According to PBE, a nanosheet of CdCl2 (+1% biaxial strain in its plane) has a calculated direct gap Eg,dir of 4.069 eV.
At the HSE06@PBE level, hexagonal W3MoSe8 (P-6m2) (on the lattice of W3MoS8) shows a calculated direct gap Eg,dir of 1.806 eV.
At the HSE06@PBE level, tetragonal Sr3Hf2SnO9 (P4/mmm) shows a calculated direct gap Eg,dir of 4.710 eV.
At the PBEsol level, rhombohedral BeGeS3 (R3m) (-1.6% biaxial strain in the (0001) plane) shows a calculated direct gap Eg,dir of 1.054 eV.
At the RPBE level, zinc-blende ZnTe shows a calculated direct gap Eg,dir of 1.062 eV. Experiment gives it a band gap of 2.28 eV (298 K).
At the AM05 level, cubic Cs2AgYI6 (Fm-3m) shows a calculated direct gap Eg,dir of 2.592 eV.
According to optB88-vdW, Mo2S3Te (P3m1) has a calculated direct gap Eg,dir of 0.984 eV.
According to HSE06@PBE, orthorhombic MgGeO2 (Cmc21) has a calculated direct gap Eg,dir of 3.412 eV.
According to HSE06@PBE, monoclinic Y3AlO6 (Cm) (-1.2% biaxial strain in the (001) plane) has a calculated direct gap Eg,dir of 5.711 eV.
According to PBE, Sn2SiGeO8 (P1) has a calculated direct gap Eg,dir of 2.659 eV.
According to GLLB-SC, LiBiZr2Se6 (Pmm2) (at 0.5 GPa) has a calculated direct gap Eg,dir of 1.689 eV.
According to PBE+D3(BJ), Mo3WS8 (Pmm2) (-1.6% biaxial strain in the (010) plane) has a calculated direct gap Eg,dir of 1.297 eV.
At the PBE0 level, rhombohedral ZrSiC2 (R3m) shows a calculated direct gap Eg,dir of 2.448 eV.
According to r2SCAN, Pb2SnSeTe2 (Cm) (-2.25% biaxial strain in the (100) plane) has a calculated direct gap Eg,dir of 0.562 eV.
According to PBE0@PBE, orthorhombic LiMgN (Pnma) (-3% biaxial strain in the (100) plane) has a calculated direct gap Eg,dir of 4.032 eV. Experiment gives unstrained LiMgN (alloy, Fm-3m) a band gap of 3.2 eV (photoacoustic spectroscopy).
According to mBJ, Pb2HfTiO6 (P4mm) has a calculated direct gap Eg,dir of 2.615 eV.
According to LDA, trigonal Sc2Ge2Te5 (P-3m1) has a calculated direct gap Eg,dir of 0.767 eV.
At the HSE06@PBE level, orthorhombic HfO2 (Pbca) shows a calculated direct gap Eg,dir of 5.808 eV. In experiments on HfO2 (phase not stated), the smallest direct gap is 5.9 eV.
According to r2SCAN, orthorhombic Ti2SiGeO8 (Immm) (+1% biaxial strain in the (001) plane) has a calculated direct gap Eg,dir of 1.598 eV.
According to B3LYP, hexagonal-diamond Ge (P63/mmc) has a calculated direct gap Eg,dir of 0.858 eV.
According to HSE06, rhombohedral SrTiO3 (R3m) has a calculated direct gap Eg,dir of 3.846 eV. Measurements on SrTiO3 (cubic perovskite, Pm-3m) find a smallest direct gap of 3.75 eV.
At the PBE level, β-ReCl4 (P2/c) shows a calculated direct gap Eg,dir of 0.351 eV.
At the PBEsol level, ZrO2 (Fm-3m) (on the lattice of CeO2) shows a calculated direct gap Eg,dir of 3.096 eV. When unstrained ZrO2 (monoclinic, P21/c) is measured, the smallest direct gap is 5.3 eV (electron energy loss spectroscopy).
According to GW (G₀W₀@PBE), rhombohedral CuAlTi2O6 (R3) (+2.4% biaxial strain in the (0001) plane) has a calculated direct gap Eg,dir of 1.862 eV.